Simulation summary

Mn3FeP4O16 (space group Pm) | r2SCAN+U | V/N: 11 A^3/atom
VAu7 (space group Fm-3m) | r2SCAN | V/N: 17 A^3/atom
Co3TaTi2 (space group P4/mmm) | r2SCAN | V/N: 14 A^3/atom
FeBiLaBaO6 (space group Cm) | r2SCAN+U | V/N: 14 A^3/atom
FeGeOTe (space group P212121) | r2SCAN | V/N: 21 A^3/atom
SnIr2P (space group P2_1/c) | r2SCAN | V/N: 17 A^3/atom
K2PuHfO6 (space group Fm-3m) | r2SCAN+U | V/N: 14 A^3/atom
ZrAg2F6 (space group P2_1/c) | r2SCAN | V/N: 17 A^3/atom
AlGaHgS4 (space group I-4) | r2SCAN | V/N: 23 A^3/atom
C6H3Br3O2 (space group P2_12_12_1) | r2SCAN+rVV10 | V/N: 14 A^3/atom [experiment: volume 14.42 Å³/atom (120 K, diffraction)]
C15H12Br2O (space group Cc) | r2SCAN+rVV10 | V/N: 11 A^3/atom
TmHO (space group F-43m) | r2SCAN | V/N: 11 A^3/atom